{"formula": "trinickel aluminide", "sg": "Pm-3m", "case": "constrained to the Ni3Sb lattice", "xc": "PBEsol", "density of states N(E) averaged over approximately E_F ± 0.2 eV [states/eV per atom]": 0.981, "average Fermi velocity [10⁵ m/s]": 2.235, "electron spin polarization in an energy window around E_F [%]": -50.51, "highest spin magnetic moment among all atomic sites [μ_B]": 0.264, "measured": "unstrained Ni3Al (cubic Cu3Au type (L1_2), Pm-3m): ordered moment 0.075 μB (for Ni, magnetisation)"}
{"formula": "β-zirconium", "sg": "Im-3m", "xc": "r2SCAN", "density of states N(E) averaged over approximately E_F ± 0.2 eV [states/eV per atom]": 1.792, "average Fermi velocity [10⁵ m/s]": 4.166, "elastic stiffness constant C11 [GPa]": 77.67, "elastic stiffness constant C12 [GPa]": 94.18, "elastic stiffness constant C44 [GPa]": 35.12}
{"formula": "GaBi", "sg": "F-43m", "case": "on the lattice of GaSb", "xc": "PBE", "remark": "doubtful", "density of states N(E) averaged over approximately E_F ± 0.2 eV [states/eV per atom]": 0.070}
{"formula": "YGaN2", "sg": "P4/mmm", "xc": "LAK", "remark": "doubtful: the average over energy may be far from the value at the Fermi level itself, and can even change the other way", "density of states N(E) averaged over approximately E_F ± 0.2 eV [states/eV per atom]": 0.079}
{"formula": "SnCuNi2", "sg": "F-43m", "case": "under an applied pressure of 8 GPa", "xc": "SCAN", "density of states N(E) averaged over approximately E_F ± 0.2 eV [states/eV per atom]": 0.501, "average Fermi velocity [10⁵ m/s]": 6.734}
{"formula": "Hf2TiSi6", "sg": "C222", "xc": "r2SCAN", "density of states N(E) averaged over approximately E_F ± 0.2 eV [states/eV per atom]": 0.347}
{"formula": "MoTiSe2", "sg": "P-3m1", "xc": "PW91", "density of states N(E) averaged over approximately E_F ± 0.2 eV [states/eV per atom]": 0.783, "average Fermi velocity [10⁵ m/s]": 3.486}
{"formula": "tetragonal dimolybdenum nitride", "xc": "PBE", "density of states N(E) averaged over approximately E_F ± 0.2 eV [states/eV per atom]": 0.715}
{"formula": "MoW", "sg": "R3", "case": "biaxially strained by -3.6% in the (10-10) plane", "xc": "AM05", "density of states N(E) averaged over approximately E_F ± 0.2 eV [states/eV per atom]": 0.529}
{"formula": "BaTiTe3", "sg": "P63/mmc", "case": "+2% biaxial strain in the (0001) plane", "xc": "rSCAN", "density of states N(E) averaged over approximately E_F ± 0.2 eV [states/eV per atom]": 0.382}
{"formula": "Nb2O3Se", "sg": "P3m1", "xc": "PBE+D3(BJ)", "density of states N(E) averaged over approximately E_F ± 0.2 eV [states/eV per atom]": 1.013}
{"formula": "Pd4CaBaSb4", "sg": "I4/mmm", "case": "constrained to the BaCaPd4As4 lattice", "xc": "PBEsol", "density of states N(E) averaged over approximately E_F ± 0.2 eV [states/eV per atom]": 0.298}
{"formula": "AlBAs2", "sg": "P3m1", "xc": "r2SCAN", "density of states N(E) averaged over approximately E_F ± 0.2 eV [states/eV per atom]": 0.278}
{"formula": "ZrHf3N2", "sg": "Amm2", "case": "biaxially strained by -2% in the (001) plane", "xc": "PBE", "density of states N(E) averaged over approximately E_F ± 0.2 eV [states/eV per atom]": 0.435, "avg. in-plane stress (+ = tension) [GPa]": -8.973}
{"formula": "NbTaTiC3", "sg": "I4mm", "case": "biaxially strained by -1.6% in the (001) plane", "xc": "r2SCAN", "density of states N(E) averaged over approximately E_F ± 0.2 eV [states/eV per atom]": 0.315, "E_strained − E_unstrained [meV per atom]": 13.79, "avg. in-plane stress (+ = tension) [GPa]": -12.74}
{"formula": "Pd2Au3Ag", "sg": "C2/m", "case": "+1% biaxial strain in the (001) plane", "xc": "TPSS", "density of states N(E) averaged over approximately E_F ± 0.2 eV [states/eV per atom]": 0.345}